Computed values

EAM (force field) predicts that AgNi7 (space group #225) (remark: without LO-TO splitting) has a highest optical phonon frequency at Γ of 311 cm^-1. PET-OMat-S (machine-learned potential) predicts that Al3Zn7 (space group #12) (remark: without LO-TO splitting) has a highest optical phonon frequency at Γ of 259 cm^-1. SevenNet-0 (machine-learned potential) predicts that Cd6Sn2S7Se (space group #156) (remark: without LO-TO splitting) has a highest optical phonon frequency at Γ of 267 cm^-1. DFT-PBEsol predicts that PdTi6Se2 (space group #189) (remark: without LO-TO splitting) has a highest optical phonon frequency at Γ of 311 cm^-1. SevenNet-l3i5 (machine-learned potential) predicts that Au2Li7 (space group #162) (remark: without LO-TO splitting) has a highest optical phonon frequency at Γ of 349 cm^-1. PET-OMat-S (machine-learned potential) predicts that Co6Pd5Mn (space group #65) (remark: without LO-TO splitting) has a highest optical phonon frequency at Γ of 242 cm^-1. WC predicts that GaRh3 (space group #225) (remark: doubtful; without LO-TO splitting) has a highest optical phonon frequency at Γ of 192 cm^-1. PET-OMAD-S (machine-learned potential) predicts that ZrRb2ClBr5 (space group #107) (remark: without LO-TO splitting) has a highest optical phonon frequency at Γ of 300 cm^-1. PET-OMat-S (machine-learned potential) predicts that Ca6LiNa2N3S3 (space group #12) (remark: without LO-TO splitting) has a highest optical phonon frequency at Γ of 630 cm^-1. DFT-HSE06 gives LaFe2Si (space group P63/mmc) (remark: doubtful: the cell isn't fully relaxed; without LO-TO splitting) a highest optical phonon frequency at Γ of 356 cm^-1. PET-OMat-S (machine-learned potential) gives Pb2Mn2Ba (space group #139) (remark: without LO-TO splitting) a highest optical phonon frequency at Γ of 169 cm^-1. HSE06+D3 gives α-KrF2 (space group I4/mmm) (remark: without LO-TO splitting) a highest optical phonon frequency at Γ of 532 cm^-1. DFT-PBEsol predicts that Hf2PbSrO6 (space group #44) (remark: without LO-TO splitting) has a highest optical phonon frequency at Γ of 809 cm^-1. HSE06+D3(BJ) predicts that Sc2OS2 (space group P4/nmm) (remark: without LO-TO splitting) has a highest optical phonon frequency at Γ of 625 cm^-1. PET-OMat-S+D3(BJ) (machine-learned potential) predicts that Mo2SSe3 (space group #156) (remark: without LO-TO splitting) has a highest optical phonon frequency at Γ of 436 cm^-1. SevenNet-0 (machine-learned potential) gives Pd7NiZr4Mg4 (space group #8) (remark: without LO-TO splitting) a highest optical phonon frequency at Γ of 279 cm^-1. HSE06+D3(BJ) predicts that C4Cl3CoO4Ge (space group #146) (external pressure of 1.5 GPa) (remark: without LO-TO splitting) has a highest optical phonon frequency at Γ of 2241 cm^-1. DFT-PBEsol predicts that Al3Ga3P4N2 (space group #156) (remark: without LO-TO splitting) has a highest optical phonon frequency at Γ of 603 cm^-1. r²SCAN+D3(BJ) predicts that C5H8N4O4 (space group #9) (external pressure of 2 GPa) (remark: without LO-TO splitting) has a highest optical phonon frequency at Γ of 3570 cm^-1. As measured, unstrained MgGeO3 (Pbca) has a highest zone-centre phonon of 903 cm⁻¹ (powder, micro-Raman spectroscopy). DFT-HSE06 gives magnesium metagermanate (MgGeO3) (space group #61) (biaxially strained by -2.25% in the (001) plane, cell otherwise fixed) (remark: without LO-TO splitting) a highest optical phonon frequency at Γ of 957 cm^-1. SevenNet-l3i5 (machine-learned potential) predicts that Sn2In3Pd4Sb (space group #156) (remark: without LO-TO splitting) has a highest optical phonon frequency at Γ of 159 cm^-1. PET-MAD-S 1.6 (machine-learned potential) gives Sn2Te5 (space group #12) (remark: without LO-TO splitting) a highest optical phonon frequency at Γ of 178 cm^-1. DFT-PBEsol gives Zr2HfN3 (space group #11) (remark: without LO-TO splitting) a highest optical phonon frequency at Γ of 526 cm^-1. PET-OMat-S (machine-learned potential) gives Dy2S2Te (space group #139) (remark: without LO-TO splitting) a highest optical phonon frequency at Γ of 326 cm^-1. SevenNet-0 (machine-learned potential) predicts that ZnGa5 (space group Cmmm) (remark: doubtful: it relaxed to a cell whose proportions differ from the given one's by over 8%; without LO-TO splitting) has a highest optical phonon frequency at Γ of 114 cm^-1. PET-OMat-S (machine-learned potential) predicts that BiSn2Ag (space group #11) (remark: without LO-TO splitting) has a highest optical phonon frequency at Γ of 111 cm^-1. PET-OMat-S (machine-learned potential) predicts that Cu4Pd4Mg (space group #139) (remark: without LO-TO splitting) has a highest optical phonon frequency at Γ of 314 cm^-1. DFT (LDA) predicts that NaNCO (space group #160) (external pressure of 4 GPa) (remark: without LO-TO splitting) has a highest optical phonon frequency at Γ of 2327 cm^-1. DFT-PBEsol predicts that Li3GaN2 (space group Ia-3) (-3% biaxial strain in the (110) plane, other dimensions held) (remark: without LO-TO splitting) has a highest optical phonon frequency at Γ of 792 cm^-1. SG4 predicts that FeMnNbZr (space group #216) (remark: without LO-TO splitting) has a highest optical phonon frequency at Γ of 242 cm^-1. DFT-PBEsol gives Ti5IrGa2 (space group I4/mmm) (remark: without LO-TO splitting) a highest optical phonon frequency at Γ of 288 cm^-1. PET-MAD-S 1.6 (machine-learned potential) predicts that GaCuBr4 (space group #82) (remark: without LO-TO splitting) has a highest optical phonon frequency at Γ of 260 cm^-1.